Ga4TeS3H4 (P1) by HSE06+D3(BJ) => formation energy -0.4 eV/atom
Ge2STe (Cm) by PET-MAD-S 1.6 (machine-learned potential) (remark: doubtful: it relaxed to a cell whose proportions differ from the given one's by over 8%) => volume 25 Å³/atom
HfPd2Cu (I4/mmm) by WC => computed band gap 0.0 eV
SrLaAg2Si2 (P-3m1) by HISS+SOC => computed band gap 0.0 eV
Zn4S3Se (R3m) by r2SCAN meta-GGA => formation energy -1.0 eV/atom
caesium iodide (CsI) (Fm-3m) by PET-OMAD-S (machine-learned potential) => volume 56 Å³/atom; vs lab value: CsI (Pm-3m): volume 47.62 Å³/atom (diffraction)
HgPbCl6 (R-3) by r2SCAN meta-GGA => formation energy -0.8 eV/atom
Ba2Nb2O7 (C2/m), -1.5% uniaxial strain along [010] by GGA-PBEsol (remark: without LO-TO splitting) => highest zone-center phonon frequency 880 cm-1
SrPbCl4 (R-3m), periodic 1/1 multilayer by GGA-PBEsol => bulk modulus 41 GPa
CsRb3Na4Se2Te2 (I4mm) by GGA-PBEsol => longitudinal speed of sound in a polycrystal 2.943 km/s, transverse speed of sound in a polycrystal 1.633 km/s, elastic Debye temperature 167.2 K
Zn3HgW2O8 (P1) by GGA-PBEsol => computed band gap 1.2 eV
Nb2TaIr (P4_2/mmc) by PET-MAD-S 1.6 (machine-learned potential) => shear modulus (Hill average) 76.98 GPa, Young's modulus (Hill average) 202.1 GPa, elastic constant C11 313.0 GPa, elastic constant C12 122.5 GPa, elastic constant C13 111.9 GPa, elastic constant C33 297.9 GPa